formula; symmetry; theory; result; measured
monoclinic La2Y2Co intermetallic; C2/m, no. 12; DFT-r2SCAN; "La 5d partial density of states at the Fermi level per eV per La atom 1.21; La 4f partial density of states at the Fermi level per eV per La atom 0.12; Y 4d partial density of states at the Fermi level per eV per Y atom 1.03; Co 3d partial density of states at the Fermi level per eV per Co atom 0.33"; -
Y3Rh2Ge4; C2/m; DFT-r2SCAN; cell volume per atom 19.7 Å³/atom; -
C13H14N4O3S; P-1; r²SCAN+rVV10; "2p orbital population per N atom (occupied states) 3.9; barycentre of the filled part of the N 2p band referenced to the valence band edge Ev -4.57 eV; 3p orbital population per S atom (occupied states) 1.7; barycentre of the filled part of the S 3p band referenced to the valence band edge Ev -7.09 eV"; -
NaDy(SO4)2·H2O; P3121; DFT-r2SCAN; "electron DOS effective mass 0.55 m₀; conduction band effective density of states Nc at 300 K 1e+19 cm^-3; E_CB2 − E_CB1 0.51 eV; hole effective mass 9.8 m₀; hole DOS effective mass 19 m₀; effective DOS Nv (T = 300 K) 2.1e+21 cm^-3"; -
tetragonal MoCo2Pt intermetallic; I-4m2, no. 119; DFT-r2SCAN; "average QTAIM atomic volume of Mo 12.9 Å^3; average QTAIM atomic volume of Co 10.9 Å^3; average QTAIM atomic volume of Pt 17.5 Å^3"; -
orthorhombic Sr2Zn3Ge (strontium zinc germanide); Pmm2, no. 25; DFT-r2SCAN; cell volume per atom 25.0 Å³/atom; -
triclinic SnW3P6O24; P1, no. 1; r²SCAN+U; "electric field gradient Vzz at Sn 1.50 ×10²¹ V/m²; EFG asymmetry parameter η at the Sn site 0.11"; -
tetragonal CdMnGa4S8 (cadmium manganese gallium sulfide); P-4, no. 81; DFT-r2SCAN; "mean Bader charge on cadmium atoms 0.94 e; mean Bader charge on manganese atoms 1.25 e; mean Bader charge on gallium atoms 1.32 e; mean Bader charge on sulfur atoms -0.93 e"; -
rhombohedral Ag4Sb3S8; R-3m, no. 166; DFT-r2SCAN; formation enthalpy -0.12 eV per atom; -
trigonal AcZnPuO6 (actinium zinc plutonium oxide); P312, no. 149; r²SCAN+U; "electric field gradient Vzz at O 4.39 ×10²¹ V/m²; EFG asymmetry parameter η at the O site 0.65; magnitude of the O quadrupole coupling constant 2.72 MHz; position of the highest-frequency peak in the oxygen NQR spectrum 0.762 MHz"; -
monoclinic Li4CoIrO6 (lithium cobalt iridium oxide); C2, no. 5; r²SCAN+U; calculated energy band gap 0.32 eV; -
Y6IrS5; C2/m; DFT-r2SCAN; calculated band gap in the presence of spin-orbit coupling 0.00 eV; -
rhombohedral Li2AgAl2 intermetallic; R-3m, no. 166; DFT-r2SCAN; density of states at the Fermi energy 0.17 per eV per atom; -
orthorhombic Pd8CuTe2 (palladium copper telluride); Immm, no. 71; DFT-r2SCAN; mean imaginary dielectric constant ε₂ due to interband transitions at wavelengths of 800 to 2500 nm 48; -
orthorhombic SrCaGa4O8 (strontium calcium gallium oxide); Imm2, no. 44; DFT-r2SCAN; "average QTAIM atomic volume of Sr 16.3 Å^3; average QTAIM atomic volume of Ca 14.6 Å^3; average QTAIM atomic volume of Ga 9.0 Å^3; average QTAIM atomic volume of O 15.9 Å^3"; -
orthorhombic CsScSe2O6; Pnma, no. 62; r²SCAN + SOC; r2SCAN band gap with spin-orbit coupling 4.76 eV; optical gap 5.2 eV (298 K, UV-vis diffuse reflectance)
tetragonal RhPt2Cu intermetallic; I4/mmm, no. 139; DFT-r2SCAN; "4d orbital population per Rh atom (occupied states) 8.3; Rh 4d-band center vs. EF (occupied states) -2.70 eV; 5d orbital population per Pt atom (occupied states) 8.9; Pt 5d-band center vs. EF (occupied states) -3.71 eV; 3d orbital population per Cu atom (occupied states) 9.7; Cu 3d-band center vs. EF (occupied states) -2.45 eV"; -
LiCu2AsSe4; I-42m; DFT-r2SCAN; "me* in the ab plane 0.32 m₀; me* along c 0.30 m₀"; -
tetragonal In4AsS3; I4/mmm, no. 139; DFT-r2SCAN; "average QTAIM atomic volume of In 19.1 Å^3; average QTAIM atomic volume of As 26.4 Å^3; average QTAIM atomic volume of S 25.2 Å^3"; -
orthorhombic BiMg2O6P; Cmcm, no. 63; DFT-r2SCAN; "average QTAIM atomic volume of Bi 20.2 Å^3; average QTAIM atomic volume of Mg 4.9 Å^3; average QTAIM atomic volume of P 2.7 Å^3; average QTAIM atomic volume of O 15.0 Å^3"; -
orthorhombic CuAl3 intermetallic; Pnma, no. 62; DFT-r2SCAN; "plasma energy ħω_p 6.01 eV; Fermi-surface rms average of vF 8.61 ×10⁵ m/s; ρ0λ product 12.6 ×10⁻¹⁶ Ω m²; minimum plasma frequency 5.03 eV; maximum plasma energy ħω_p 6.54 eV; electrical resistivity times electron mean free path (ρ·λ) for transport along the best axis 11.1 ×10⁻¹⁶ Ω m²"; -
NaLiTeF6; P42nm; DFT-r2SCAN; cell volume per atom 13.5 Å³/atom; -
tetragonal PuSnO (plutonium tin oxide); P4/nmm, no. 129; DFT-r2SCAN; cell volume per atom 21.0 Å³/atom; -
tetragonal Ca2CoAgN (calcium cobalt silver nitride); P4/mmm, no. 123; DFT-r2SCAN; "shortest Co–N distance 1.78 Å; shortest Ca–N distance 2.53 Å; shortest Ca–Ag distance 3.09 Å"; -